HfNiSi (F-43m), -2.25% biaxial strain in the (001) plane, other dimensions held
functional: GW (G0W0 from PBE)
calculated bandgap energy: 1.3 eV

tetragonal MgPbO$_{2}$ (#99), at the lattice parameters of MgSnO$_{2}$
functional: HSE06@PBE
calculated bandgap energy: 2.9 eV

Pb2SSe (P4/nmm), +0.75% shear strain between [100] and [001]
functional: HSE
calculated bandgap energy: 0.9 eV
observed: unstrained PbS0.5Se0.5 (alloy, Fm-3m): band gap 0.33 eV (300 K)

ferroelectric orthorhombic zirconia, under biaxial strain of +1% in the (001) plane, other dimensions fixed
functional: HSE06@PBE
calculated bandgap energy: 5.9 eV
observed: unstrained ZrO2 (phase not stated): band gap 5.8 eV (indirect)